According to PBE0@PBE, GeSi3 (#156) (-0.8% uniaxial strain along [0001]) has a calculated smallest direct gap of 1.760 eV.

According to LDA, antiperovskite Mn3GaC (#221) has a volume of 10.4 Å³/atom. Measurements on Mn3GaC (Pm-3m) find a volume of 11.83 Å³/atom (diffraction).

At the PBEsol level, CdB2CSi (#46) (at 9 GPa) shows a density of states within about 0.2 eV of the Fermi level of 0.172 states/eV per atom.

At the PBE level, InI (#63) (remark: without LO-TO splitting) shows a highest zone-center phonon frequency of 74 cm-1.

According to PBE, zinc-blende InAs (F-43m) has a volume of 29.4 Å³/atom. As measured, it has a volume of 27.79 Å³/atom (diffraction).

At the HSE06 level, CdHg2SeTe2 (#156) (+1.8% shear strain between [1-100] and [11-20]) (remark: doubtful: the gap is so narrow that the bands may be crossed or inverted) shows a calculated smallest direct gap of 0.150 eV.

According to PET-OMat-S (machine-learned potential), ZrVC2 (#12) (+1.6% uniaxial strain along [100]) has a volume of 11.1 Å³/atom.

According to PET-OMat-S (machine-learned potential), CoRuGeSi (#99) has a formation energy of -0.19 eV/atom.

At the PBE+D3(BJ) level, In3GaSe4 (#156) (+2% uniaxial strain along [11-20]) shows a volume of 28.3 Å³/atom.

According to B3LYP, SrFBr (P4/nmm) (on the lattice of SrFCl) has a calculated smallest direct gap of 6.632 eV.

According to PBEsol, MgZn (P-6m2) (-0.75% biaxial strain in the (0001) plane) (remark: without LO-TO splitting) has a highest zone-center phonon frequency of 305 cm-1.

According to PBEsol, ZnCo2Ge (Fm-3m) (at 8 GPa) has a lattice constant a of 5.592 Å, a density of 9.719 g/cm³, a mean distance to the nearest neighbour of 2.421 Å and a mean distance from the Zn site to its 8 nearest neighbours of 2.421 Å. Experiment gives ZnCo2Ge (MnCu2Al type, Fm-3m) at ambient pressure a = 5.74 Å.

At the AM05 level, TaTiSi4 (#38) (remark: doubtful: it includes the strain energy of another functional's geometry) shows a formation energy of -0.56 eV/atom.

According to LDA, RbF (P63/mmc) has a lowest optical phonon at the zone centre (negative if imaginary) of 58.60 cm⁻¹.

According to HSE06@PBE, TaNb2AsO10 (#6) (at 4 GPa) has a calculated smallest direct gap of 2.442 eV.

At the LDA level, CdZnSeTe (#160) shows a volume of 27.4 Å³/atom.

At the HSE06@PBE level, an isolated sheet of MoSe2 (on the lattice of MoS2) shows a calculated band gap of 1.84 eV.

At the r2SCAN level, BaPbHf2O6 (#123) (-1.6% biaxial strain in the (001) plane) shows a volume of 14.0 Å³/atom.

According to LDA, NaLiClBr (R3m) has a volume of 19.7 Å³/atom.

According to PBEsol, CuSbS2O8 (Pm) (remark: doubtful: the gap is so narrow that the bands may be crossed or inverted) has a calculated band gap of 0.07 eV.

According to PBEsol, HfZr2TiO8 (Pm) (+1.5% biaxial strain in the (001) plane) has a longest distance from Ti to its first shell of neighbours of 2.036 Å and a strain normal to the (001) plane of -2.384 %.

At the Tersoff (force field) level, Ge7Si3 (R3m) shows a lowest optical phonon at the zone centre (negative if imaginary) of 61.91 cm⁻¹.

According to MS2, TiSnSe4 (#74) (remark: doubtful: it includes the strain energy of another functional's geometry) has a formation energy of -0.74 eV/atom.

According to PBE, MnFePd6 (#123) has a density of 10.47 g/cm³, a mean distance to the nearest neighbour of 2.743 Å, a lattice constant a of 3.903 Å, a lattice constant c of 7.804 Å and a mean distance from the Pd site to its 12 nearest neighbours of 2.760 Å.